Simulation summary

* Cd₂Y₂KCsN₄ in #121, under biaxial strain of +1.6% in the (001) plane: r²SCAN+rVV10 hole conductivity effective mass (directional harmonic mean) 1.872 m0
* RuNiCo in Imm2: DFT (PBEsol) density of states within about 0.2 eV of the Fermi energy 1.307 states/eV per atom, avg. Fermi velocity vF 2.409 10⁵ m/s
* Al₂GaScN₄ in #123: PET-OMat-S (machine-learned potential) frequency of the lowest Γ-point optical mode (negative values denote imaginary frequencies) 128.2 cm⁻¹
* NbV₂TiO₈ in #35, uniaxial strain ε = -1% along [001]: AM05 calculated energy gap 0.00 eV
* Cd3ZnSe4 in P3m1, -1.5% biaxial strain in the (0001) plane: DFT (PBE) hole conductivity effective mass (directional harmonic mean) 0.213 m0, strain energy per atom 3.178 meV per atom, average in-plane stress (tensile positive) -1.236 GPa
* wolframite-type ScNbO4 in P2/c: DFT (r2SCAN) calculated minimum direct band gap 4.045 eV; vs experiment: optical gap = 4.8 eV (from a fit with excitons, not a Tauc plot, at room temperature, by diffuse reflectance, on a powder)
* B₂AlN₃ in #119: PBEsol0 calculated energy gap 5.19 eV
* K2NbBiO6 in Fm-3m: SevenNet-l3i5 (machine-learned potential) frequency of the lowest Γ-point optical mode (negative values denote imaginary frequencies) 46.92 cm⁻¹
* Zn₃MgO₄ in #156, under biaxial strain of +1.2% in the (11-20) plane: rigid-ion Morse (force field) (remark: without LO-TO splitting) top zone-centre optical mode 672 cm⁻¹
* In5BN4P2 in P3m1, -2% biaxial strain in the (0001) plane: TPSS calculated energy gap 0.00 eV
* InNaO in P4/mmm, +1.2% biaxial strain in the (001) plane: DFT (PBEsol) unit-cell edge length a 3.387 angstrom, lattice parameter c 4.421 angstrom, ρ 5.034 g cm⁻³, average nearest-neighbor distance 2.272 angstrom, minimum first-shell distance around O 2.211 angstrom, first-shell O bond distance (max.) 2.395 angstrom
* W in #225: DFT (PBEsol) density of states within about 0.2 eV of the Fermi energy 1.244 states/eV per atom, avg. Fermi velocity vF 4.908 10⁵ m/s
* BiSbTe₃, free-standing 2D crystal: hybrid DFT (HSE06) electron affinity (EA) 4.40 eV
* InAlN2 in Pmn21, +3% biaxial strain in the (001) plane, other dimensions held: PET-MAD-S 1.6 (machine-learned potential) strain energy per atom 28.99 meV per atom, average in-plane stress (tensile positive) 11.36 GPa
* SnSi₄C₅ in #156: DFT (PBE) effective mass of electrons 0.36 m0
* Ti₃SeS₂ in #187, uniaxial strain ε = -1% along [0001]: GFN1-xTB (tight binding) density of states within about 0.2 eV of the Fermi energy 2.626 states/eV per atom, strain energy per atom 1.469 meV per atom, uniaxial stress (+ tensile, − compressive) -1.194 GPa
* Ag₃BO₃ in #155, uniaxial strain ε = -2.4% along [0001]: DFT (r2SCAN) atomic volume 13.2 Å3/atom; vs experiment: unstrained Ag3BO3 (R32): volume = 13.59 Å³/atom (diffraction)
* BaSnF4 in P21: DFT (PBEsol) hole conductivity effective mass (directional harmonic mean) 3.088 m0
* NiAsSe₃ in #12: PBE+D2 density of states within about 0.2 eV of the Fermi energy 0.595 states/eV per atom
* Mg₄As₂S in #156, ordered, space group P3m1, 25% unlike pairs: DFT (PBE) density of states within about 0.4 eV of the Fermi energy 0.284 states/eV per atom, relative energy taking the P-6m2 atomic ordering with 100% unlike-species pairs as zero 96.10 meV per atom
* V₄CaCs₂O₁₂ in #123: SevenNet-0 (machine-learned potential) frequency of the lowest Γ-point optical mode (negative values denote imaginary frequencies) 42.37 cm⁻¹
* Cu₂NbTi in #25, P = 2 GPa: WC density of states within about 0.2 eV of the Fermi energy 0.717 states/eV per atom, avg. Fermi velocity vF 3.821 10⁵ m/s
* ZrHf₃O₈ in #115: DFT (PBE) atomic volume 11.4 Å3/atom
* Nb2CN in R-3m, +1.6% uniaxial strain along [0001], other dimensions held: PET-MAD-S 1.6 (machine-learned potential) frequency of the lowest Γ-point optical mode (negative values denote imaginary frequencies) 151.6 cm⁻¹
* Cu₂GeSe₃ in #8: PW91 density of states within about 0.4 eV of the Fermi energy 0.404 states/eV per atom
* Pb₂SSe, free-standing 2D crystal, εyy = +2%, other strain components zero, y in-plane and ⊥ shortest lattice vector: HSE06@PBE (remark: doubtful) VBM depth below vacuum 4.81 eV
* Ag₃Ca₃P₂As in #174: DFT (PBEsol) K0 78 GPa
* Ti₂AlTlS₆ in #25: DFT (PBE) (remark: doubtful: it relaxed to a cell whose proportions differ from the given one's by over 8%) hole conductivity effective mass (directional harmonic mean) 2.007 m0, Hill shear modulus 11.39 GPa, Young's modulus (Voigt–Reuss–Hill average) 28.35 GPa
* Al₂SeS in #187, under biaxial strain of +4.5% in the (0001) plane: PBEsol+D3(BJ) calculated minimum direct band gap 1.317 eV
* ZrSi₅C₂Ge₄ in #6: DFT (PBEsol) ⟨d⟩ from the Zr site to its 6 NNs 2.828 angstrom
* HgCd₅S₂Se₄ in #156, under biaxial strain of +0.8% in the (0001) plane: DFT (PBE) εzz (z normal to the (0001) plane) -0.671 %
* Sc3In2Al3N8 in Cm, +2.25% biaxial strain in the (010) plane: SCAN effective mass of electrons 1.34 m0